{"formula": "Ag2CuSbTe4", "sg": "No. 121", "case": "+1% uniaxial deformation along [100]", "xc": "PET-OMAD-S (machine-learned potential)", "average volume per atom [A^3/atom]": 30.5}
{"formula": "HfWTi2Si4", "sg": "No. 25", "xc": "SevenNet-l3i5 (machine-learned potential)", "modulus of rigidity (Hill average) [GPa]": 62.83, "VRH Young's modulus [GPa]": 163.8, "Poisson's ratio from the Hill-averaged bulk and shear moduli": 0.303, "polycrystalline longitudinal sound velocity [km/s]": 5.440, "polycrystalline shear wave velocity [km/s]": 2.890, "Debye temperature from elastic constants [K]": 383.6}
{"formula": "Al5PBi2Sb2", "sg": "No. 160", "case": "(0001) biaxial strain, ε∥ = +1.6%, ε⊥ = 0", "xc": "r²SCAN", "mean nearest-neighbor separation [Å]": 2.626, "minimum first-shell distance around Bi [Å]": 2.720, "largest Bi–ligand distance in the first coordination shell [Å]": 2.759}
{"formula": "CaPt3Cu2", "sg": "No. 191", "xc": "PET-OMat-S (machine-learned potential)", "bulk modulus B [GPa]": 134}
{"formula": "Ba3Lu4O9", "sg": "No. 146", "measured": "band gap 5.64 eV (powder, diffuse reflectance)", "xc": "HSE", "calculated min. direct gap [eV]": 4.998}
{"formula": "LiRuP2O6", "sg": "No. 146", "xc": "GGA-PBEsol", "mean nearest-neighbor separation [Å]": 1.655, "a [Å]": 5.280, "mean distance d_avg of the 6 nearest atoms from the P site [Å]": 2.335}
{"formula": "Sn2Ge7Si", "sg": "P1", "xc": "MACE-MPA-0 (machine-learned potential)", "average volume per atom [A^3/atom]": 25.0}
{"formula": "Mg4Zn4S7Se", "sg": "No. 156", "xc": "MN15", "calculated Eg [eV]": 4.54}
{"formula": "Hg2Ge2P3Sb", "sg": "No. 5", "xc": "HISS+SOC", "calculated Eg [eV]": 0.73}
{"formula": "Sr2CdO3", "sg": "No. 44", "case": "(001) biaxial strain, ε∥ = +2.4%, ε⊥ = 0", "xc": "GGA-PBEsol", "remark": "doubtful", "strain energy [meV/atom]": 11.76}
{"formula": "HgCd3STe3", "sg": "Amm2", "xc": "vdW-DF2", "average volume per atom [A^3/atom]": 37.0}
{"formula": "La2CoNiO6", "sg": "No. 148", "case": "applied [11-20]–[1-100] shear of +2.4%", "xc": "HSE", "total magnetic moment per atom [μB per atom]": 0.30}
{"formula": "SrLuAgSe3", "sg": "No. 63", "xc": "GGA-PBEsol", "minimum optical phonon frequency ω_min at the Γ point (imaginary modes negative) [cm^-1]": 37.26, "⟨ε∞⟩": 7.901, "long-wavelength refractive index n∞ averaged over polarisation directions": 2.811}
{"formula": "RaCd2Sb2", "sg": "No. 164", "case": "under 4 GPa pressure", "xc": "HSE", "calculated min. direct gap [eV]": 0.727}
{"formula": "SrPdAl3", "sg": "No. 107", "case": "applied [001]–[110] shear of +3.38%", "xc": "r²SCAN", "remark": "without LO-TO splitting", "highest optical phonon frequency at Γ [cm^-1]": 310}
{"formula": "PtPb2", "sg": "No. 225", "case": "lattice fixed to that of PtIn2", "xc": "SOGGA", "remark": "without LO-TO splitting", "highest optical phonon frequency at Γ [cm^-1]": 151}
{"formula": "TiCuAl2", "sg": "No. 123", "case": "lattice fixed to that of ScCuAl2", "xc": "HISS", "calculated Eg [eV]": 0.00}
{"formula": "MgGa2SiN4", "sg": "No. 121", "xc": "GGA-PBEsol", "average volume per atom [A^3/atom]": 11.0}
{"formula": "chalcopyrite copper indium telluride", "measured": "volume 29.33 Å³/atom (diffraction)", "xc": "HSE", "average volume per atom [A^3/atom]": 30.6}
{"formula": "Al4AsSb3", "sg": "No. 121", "xc": "vdW-DF2", "average volume per atom [A^3/atom]": 30.2}
{"formula": "ilmenite-type sodium niobium oxide", "sg": "No. 148", "case": "under biaxial strain of -2% in the (0001) plane", "xc": "HSE06+BSE", "binding energy of the lowest zero-momentum exciton [eV]": 1.270, "E_opt (first bright exciton) [eV]": 4.637, "refractive index at λ = 589 nm from the Bethe–Salpeter equation": 2.113}
{"formula": "HgZn3S2Se2", "sg": "No. 6", "case": "+3% uniaxial deformation along [100]", "xc": "DFT-LDA", "average volume per atom [A^3/atom]": 21.9}
{"formula": "Zr2MnZn3", "sg": "No. 166", "xc": "WC", "density of electronic states g(E) within roughly 0.4 eV on either side of the Fermi level [states/eV per atom]": 0.767, "highest spin moment of any atom [μB]": 2.548}
{"formula": "Mg2AgInSe4", "sg": "No. 121", "case": "under biaxial strain of +0.75% in the (100) plane", "xc": "r²SCAN", "lattice parameter c [Å]": 11.86, "mass density [g cm⁻³]": 4.469, "mean nearest-neighbor separation [Å]": 2.594, "minimum first-shell distance around Ag [Å]": 2.669, "largest Ag–ligand distance in the first coordination shell [Å]": 2.669, "lattice strain perpendicular to the (100) planes [%]": -1.065}